Q: What does DFT (PBE) give for CoHg<sub>5</sub>O<sub>6</sub> (P3m1)?
A: The magnetization M is 0.27 μB per atom.

Task: estimate the DFT (PBEsol) result for TiBiFe₂O₆ (R3, No. 146) (biaxially strained by +2% in the (0001) plane, cell otherwise fixed).
Answer: DOS within ~0.2 eV of E<sub>F</sub> 0.788 states/eV per atom, degree of spin polarisation around E<sub>F</sub> 23.35 %, maximum site-projected spin moment 3.593 Bohr magnetons and mean biaxial stress (tension positive) 7.377 GPa

Q: What does PET-OMAD-S (machine-learned potential) give for AgCuSn (I4/mmm)?
A: The bulk modulus K is 88 GPa.

Task: estimate the EDIP (force field) result for 4H-SiC (under +3.6% shear between [11-20] and [1-100]).
Answer: E<sub>strain</sub> 6.405 meV/atom and τ<sub>shear</sub> 5.433 GPa

Task: estimate the DFT (PBEsol) result for ordered Ge<sub>0.25</sub>Si<sub>0.75</sub> (R3m) ((0001) biaxial strain, ε = +1.5%) (remark: without LO-TO splitting).
Answer: highest optical phonon frequency at Γ 475 cm-1
Experiment gives Ge0.25Si0.75 (diamond-type random alloy, Fd-3m) a highest zone-centre phonon of 502 cm⁻¹ (film, 300 K, Raman scattering).

Q: What does rev-vdW-DF2 give for rutile WO2 (P42/mnm)?
A: The DOS within ~0.2 eV of E<sub>F</sub> is 0.310 states/eV per atom, the Voigt–Reuss–Hill shear modulus is 150.9 GPa, the Young's modulus E in the Hill approximation is 387.6 GPa, the c<sub>11</sub> is 433.9 GPa, the c<sub>12</sub> is 338.0 GPa and the c<sub>13</sub> is 161.3 GPa.

Task: estimate the PET-OMat-S (machine-learned potential) result for Zn2SeTe (P3m1).
Answer: c<sub>44</sub> 18.88 GPa, isotropic Poisson ratio (VRH) 0.291, v<sub>L</sub> (polycrystal) 3.817 km/s, speed of sound (shear waves, polycrystal) 2.072 km/s and Debye temperature Θ<sub>D</sub> from the average sound velocity 230.6 K

Task: estimate the DFT-LDA result for a freestanding sheet of HfVS<sub>3</sub>Se (in the unit cell of HfSnS<sub>3</sub>Se).
Answer: magnetization M 0.17 μB per atom

Task: estimate the vdW-DF-C09 result for Sc2Ba2CuO6 (I4/mmm).
Answer: mean atomic volume 14.5 Å3/atom

Q: What does PBE0@PBE give for ordered In<sub>0.125</sub>Ga<sub>0.875</sub>N (P3m1)?
A: The calculated lowest direct bandgap is 2.759 eV.

Q: What does r2SCAN meta-GGA give for ScTaO4 (I-4m2)?
A: The electron band mass is 0.51 m₀.

Task: estimate the r2SCAN+D3(BJ)-ATM result for K5CuSb2 (R-3m).
Answer: static k value 12.0

Q: What does DFT (PBE) give for MgMnOSe (Pm) ((010)-plane biaxial strain: +2%, cell clamped out of plane)?
A: The magnetization M is 0.00 μB per atom.

Q: What does DFT-LDA give for 1T-TaSe<sub>2</sub> ((0001)-plane biaxial strain: -2.25%, cell clamped out of plane) (remark: without LO-TO splitting)?
A: The highest optical phonon frequency at Γ is 280 cm-1.

Q: What does DFT (PBEsol) give for TaNbP2 (Imm2) (-1% uniaxial strain along [010])?
A: The cell parameter a is 3.318 Å, the b-axis lattice constant is 3.288 Å, the lattice parameter c is 11.33 Å, the mass density is 9.025 g/cm³, the mean nearest-neighbor separation is 2.512 Å and the shortest P nearest-neighbour distance is 2.509 Å.

Q: What does HSE06 hybrid DFT give for GaAlPSb (P3m1)?
A: The calculated band-gap energy is 0.80 eV.

Q: What does DFT (PBE) give for Mg<sub>2</sub>CdZn<sub>2</sub>O<sub>5</sub> (R3m) (R3m-ordered, unlike-pair fraction 10%)?
A: The energy measured from that of the R3m ordering with an unlike-pair fraction of 40% is -0.274 meV/atom.

Q: What does DFT (PBE) give for Li<sub>5</sub>Co<sub>9</sub>As<sub>7</sub> (P-6)?
A: The cell parameter a is 9.327 Å and the lattice parameter c is 3.722 Å.

Q: What does DFT (PBE) give for ErHF (F-43m) (at 12 GPa)?
A: The mean atomic volume is 12.1 Å3/atom.

Q: What does DFT-LDA give for InAu2PbSn2 (R3m)?
A: The DOS within ~0.2 eV of E<sub>F</sub> is 0.351 states/eV per atom.

Q: What does DFT (PBE) give for ellisite (Tl<sub>3</sub>AsS<sub>3</sub>) (R3m) (P = 2 GPa)?
A: The mean atomic volume is 26.4 Å3/atom.
Experiment gives Tl3AsS3 (R3m) at ambient pressure a volume of 26.41 Å³/atom (diffraction).

Task: estimate the PBE+U result for TlFeSi<sub>2</sub>O<sub>6</sub> (C222).
Answer: mean atomic volume 15.9 Å3/atom

Q: What does TPSS give for MgGeN<sub>2</sub> (P3m1) (+1.5% uniaxial deformation along [0001])?
A: The E<sub>strain</sub> is 0.966 meV/atom and the uniaxial stress (tension positive) is 3.779 GPa.

Q: What does DFT (PBEsol) give for Ge3Si5 (Cm) (+0.75% uniaxial strain along [100])?
A: The maximum distance from Si to its first-shell neighbors is 2.412 Å and the mean lateral strain ε<sub>lat</sub> is -0.135 %.

Q: What does SevenNet-l3i5 (machine-learned potential) give for YSc<sub>2</sub>GaN<sub>4</sub> (I4/mmm)?
A: The bulk modulus K is 189 GPa.

Q: What does PET-MAD-S 1.6 (machine-learned potential) give for TaVS5 (I4mm) (at 2 GPa)?
A: The mean atomic volume is 30.5 Å3/atom.

Task: estimate the DFT (PBEsol) result for Fe<sub>3</sub>Co<sub>2</sub>Ni<sub>7</sub> (Pmm2) ((001)-plane biaxial strain: +3.6%, cell clamped out of plane).
Answer: mean nearest-neighbor separation 2.495 Å, shortest Fe nearest-neighbour distance 2.478 Å and maximum distance from Fe to its first-shell neighbors 2.553 Å

Q: What does PBE+D3(BJ) give for Na<sub>2</sub>CO<sub>3</sub> (C2/m) (remark: doubtful)?
A: The directional harmonic mean hole mass ⟨1/m<sub>h</sub>*⟩⁻¹ is 3.121 m₀.

Q: What does DFT (PBE) give for Zr4SiC (Imma)?
A: The DOS within ~0.4 eV of E<sub>F</sub> is 0.664 states/eV per atom.

Q: What does PET-OMAD-S (machine-learned potential) give for Rb₂PtCl₄ (P4/mmm, No. 123) (remark: without LO-TO splitting)?
A: The highest optical phonon frequency at Γ is 332 cm-1.

Task: estimate the DFT (PBEsol) result for TiTaRu<sub>2</sub> (P4/mmm) (+0.5% uniaxial deformation along [001]).
Answer: cell parameter a 3.067 Å, lattice parameter c 6.286 Å, mass density 12.11 g/cm³, mean nearest-neighbor separation 2.660 Å, shortest Ti nearest-neighbour distance 2.642 Å and maximum distance from Ti to its first-shell neighbors 2.642 Å

Task: estimate the SevenNet-0 (machine-learned potential) result for SrMgDySbO6 (F-43m).
Answer: mean atomic volume 14.4 Å3/atom